HSE06 hybrid DFT gives beryllium copper zirconium sulfide (BeCu2ZrS4) (No. 40) a theoretical band gap of 1.4 eV. HSE06 hybrid DFT gives CoPtNi3Al3 (Amm2) (+1.5% biaxial strain in the (010) plane, other dimensions held) a theoretical band gap of 0.0 eV. HSE12 predicts that Ti2Si2MoC5 (P3m1) (P3m1 order with 12% unlike pairs) has a theoretical band gap of 0.0 eV. DFT-LDA gives Sn4SiC5 (No. 160) a theoretical band gap of 0.0 eV. PBEsol+D3(BJ) predicts that zinc indium tin antimonide (ZnIn2SnSb4) (No. 38) has a theoretical band gap of 0.0 eV. HISS gives litharge (lead(II) oxide) a theoretical band gap of 2.2 eV. When it is measured, the band gap is 1.94 eV (300 K, optical absorption). DFT (PBEsol) gives Mo2IrAg2Pt3 (Pmm2) (-3% uniaxial strain along [001]) a theoretical band gap of 0.0 eV. DFT (PBEsol) gives titanium chromium vanadium carbide (TiCr2VC2) (No. 194) (using the TiCr2AlC2 cell parameters) a theoretical band gap of 0.0 eV. DD-r²SCANH gives magnesium mercury selenide (Mg3Hg2Se5) (No. 119) (+0.75% (001) biaxial strain) a theoretical band gap of 1.6 eV. r2SCAN meta-GGA predicts that AlYAg2 intermetallic (No. 225) has a theoretical band gap of 0.0 eV. HSE06 hybrid DFT predicts that CaIrGaSn intermetallic (No. 36) (under 1.5 GPa) has a theoretical band gap of 0.0 eV. HSEsol gives HfTa intermetallic (No. 221) (biaxially strained by -2.25% in the (001) plane, cell otherwise fixed) a theoretical band gap of 0.0 eV. evGW@r²SCAN predicts that chalcopyrite AgAlSe2 (I-42d) has a theoretical band gap of 2.7 eV. In the lab, it shows a band gap of 2.55 eV (chalcopyrite). r²SCAN+rVV10 gives Ni2CuS6 (C2/m) a theoretical band gap of 0.0 eV. HSE06 hybrid DFT predicts that rhenium ditelluride (ReTe2) (No. 187) has a theoretical band gap of 0.0 eV. DD-RSH-CAM gives MgTa2O6 (P42/mnm) (+3% uniaxial strain along [110], other dimensions held) a theoretical band gap of 5.4 eV. As measured, MgTa2O6 (P42/mnm) has an optical gap of 4.28 eV (at an unstated temperature, from the absorption edge in transmission, on a single crystal). r2SCAN meta-GGA predicts that cesium magnesium aluminum phosphide (CsMgAlP2) (No. 12) (using the CsCdAlP2 cell parameters) has a theoretical band gap of 1.9 eV. DFT (PBEsol) gives Cu2CoAl4 intermetallic (No. 123) a theoretical band gap of 0.0 eV. r2SCAN meta-GGA gives strontium tin titanium oxide (SrSn3Ti4O12) (No. 38) a theoretical band gap of 1.5 eV. HSE06 hybrid DFT gives ZnCd3S3Se (No. 160) (using the Pb3ZnS3Se cell parameters) a theoretical band gap of 1.1 eV. DD-r²SCANH predicts that C5N4 (No. 161) (under 1 GPa) has a theoretical band gap of 9.6 eV. DFT-LDA gives Ir3NiCu2 (P4mm) (on the lattice of Co3NiCu2) a theoretical band gap of 0.0 eV. r2SCAN meta-GGA predicts that Fe3CoMnNi intermetallic (No. 99) has a theoretical band gap of 0.0 eV. r2SCAN meta-GGA gives IrNi3Cu6Al2 intermetallic (No. 156) a theoretical band gap of 0.0 eV. HSE06 hybrid DFT gives lithium orthoniobate (Li3NbO4) (No. 139) a theoretical band gap of 2.7 eV. HSE06+D3(BJ) predicts that Pt3SeS3Te2 (No. 156) has a theoretical band gap of 0.0 eV. B3PW91 gives 6H-SiC (P63mc) (+0.75% shear strain between [1-100] and [11-20]) a theoretical band gap of 3.4 eV. As measured, unstrained SiC (6H, P63mc) has a band gap of 2.86 eV (298 K, indirect). rSCAN gives indium monotelluride (InTe) (No. 225) (under 1.5 GPa) a theoretical band gap of 0.0 eV. In experiments on InTe (I4/mcm) at ambient pressure, the band gap is 0.22 eV (polycrystal, optical absorption). OFR2 predicts that Sn2Fe2Ag4Se7S (No. 6) (under 2 GPa) has a theoretical band gap of 0.2 eV. DFT-LDA gives C2H2N2O (No. 62) a theoretical band gap of 3.5 eV. HSE06 hybrid DFT predicts that NbMoSe2Te2 (No. 156) has a theoretical band gap of 0.0 eV. DFT (PBEsol) predicts that lead ruthenium tantalum oxide (Pb2RuTaO6) (No. 123) (under 15 GPa) has a theoretical band gap of 0.0 eV.